First-principles data

Within DFT-r2SCAN, monoclinic Ga2Al2N2AsP (P2) (+0.5% biaxial strain in the (001) plane) is found to have a longest distance from P to its first shell of neighbours of 2.317 Å and a strain normal to the (001) plane of -0.451 %.
Within PW91, ZrNbBSi (R3m) is found to have a calculated band gap of 0.00 eV.
LaBiAl2O6 (R32) was studied in DFT-HSE06, where its calculated smallest direct gap equals 3.837 eV.
Within DFT-r2SCAN, trigonal ordered Mg0.25Hg0.25Zn0.5O (P3m1) (+4.5% shear strain between [0001] and [1-100]) is found to have a calculated smallest direct gap of 0.260 eV.
Within revPBE, cubic Cs2VPbCl6 (Fm-3m) (remark: without LO-TO splitting) is found to have a highest zone-center phonon of 264 cm-1.
Within DFT-PBEsol, tetragonal TiV2N3 (I4/mmm) is found to have a lowest optical phonon at the zone centre (negative if imaginary) of 131.2 cm⁻¹.
Within DFT-r2SCAN, Ni4AgCuSn2 (R-3m) (+1.6% biaxial strain in the (0001) plane) is found to have a calculated band gap of 0.00 eV.
Within DFT-r2SCAN, rhombohedral BAlP2 (R3m) is found to have a calculated band gap of 0.72 eV.
Within DFT-HSE06, hexagonal MnSe (P63/mmc) (remark: not the ground state) is found to have a largest spin moment on one atom of 4.296 μB.
Within DFT-PBE, Mg2WB6 (P6/mmm) (+2% biaxial strain in the (0001) plane) is found to have a calculated band gap of 0.00 eV.
Within DFT (LDA), tetragonal Fe2B (I4/mcm) is found to have a largest spin moment on one atom of 1.099 μB. Experiment gives it an ordered moment of 1.9 μB (tetragonal CuAl2-type, for Fe).
Within DFT-PBEsol, Pb2ZrTiO6 (P4/mmm) (at 4.5 GPa) is found to have a change in volume of -2.395 %.
Within rev-vdW-DF2, WPdGe (P4/nmm) is found to have a volume of 16.4 Å³/atom.
L12 YIn3 was studied in DFT-r2SCAN (remark: doubtful), where its mean Fermi velocity equals 6.803 10⁵ m/s.
cubic ScLaO3 (on the lattice of ScInO3) was studied in SevenNet-0 (machine-learned potential), where its longitudinal speed of sound in a polycrystal equals 6.957 km/s, its transverse speed of sound in a polycrystal equals 3.878 km/s and its elastic Debye temperature equals 538.9 K.
Within BLYP, hexagonal VMoS4 (P-6m2) (remark: doubtful: it includes the strain energy of another functional's geometry) is found to have a formation energy of -0.75 eV/atom.
Within r2SCAN+rVV10, ZrNbGe4 (F222) is found to have a density of states within about 0.2 eV of the Fermi level of 0.304 states/eV per atom.
Within DFT-r2SCAN, cubic perovskite CsZnF3 is found to have a formation energy of -2.75 eV/atom.
Within PET-OMAD-S (machine-learned potential), rhombohedral Al2AsBi (R3m) is found to have a volume of 27.1 Å³/atom.
Pb2TiRuO6 (I4/m) was studied in DFT-PBEsol, where its density of states at the Fermi level equals 0.264 states/eV per atom, its spin polarisation near the Fermi level equals -95.56 % and its largest spin moment on one atom equals 1.359 μB.
Within DFT-PBE, orthorhombic Fe2PtNi5 (Pmmm) is found to have a longest distance from Ni to its first shell of neighbours of 2.609 Å.
trigonal SrCdZnAs2 (P3m1) (+3% biaxial strain in the (0001) plane) was studied in r2SCAN+D4, where its lowest optical phonon at the zone centre (negative if imaginary) equals 62.92 cm⁻¹.
Within PET-MAD-S 1.6 (machine-learned potential), Na2H2OSe (Pm) (at 4 GPa) (remark: doubtful: it relaxed to a cell whose proportions differ from the given one's by over 8%) is found to have a volume of 13.7 Å³/atom.
Within DFT-PBEsol, tetragonal ordered Ta0.5Nb0.5P (P4/mmm) is found to have a volume of 15.8 Å³/atom.
Within PET-OMAD-S (machine-learned potential), Cd3HgZn2Te6 (Cm) is found to have a formation energy of -0.33 eV/atom.
trigonal Al3Pd2 (P-3m1) (on the lattice of Al3Ni2) was studied in DFT-PBEsol, where its density of states within about 0.2 eV of the Fermi level equals 0.209 states/eV per atom.
Within PET-OMat-S (machine-learned potential), rhombohedral ordered Mg0.5Cd0.5S0.5Se0.5 (R3m) (+2.4% uniaxial strain along [0001], other dimensions held) (remark: without LO-TO splitting) is found to have a highest zone-center phonon of 306 cm-1.
Within PBE0@PBE, a two-dimensional crystal of PbSnO2 (+1% biaxial strain in its plane) (remark: doubtful) is found to have an ionization potential of 6.60 eV.
trigonal ordered CuIn0.25Ga0.75O2 (P-3m1) was studied in SevenNet-l3i5 (machine-learned potential), where its bulk modulus equals 147 GPa.
cubic perovskite SrNbO3 (Pm-3m) was studied in TPSS, where its density of states within about 0.2 eV of the Fermi level equals 0.240 states/eV per atom.
Within DFT-HSE06, rhombohedral ordered ZnS0.6Te0.4 (R3m) is found to have a calculated smallest direct gap of 1.176 eV.
A two-dimensional crystal of ordered W0.5Mo0.5SSe (+0.75% biaxial strain in its plane) was studied in GFN1-xTB (tight binding) (remark: doubtful), where its hole mass (harmonic mean over directions) equals 1.599 m_e.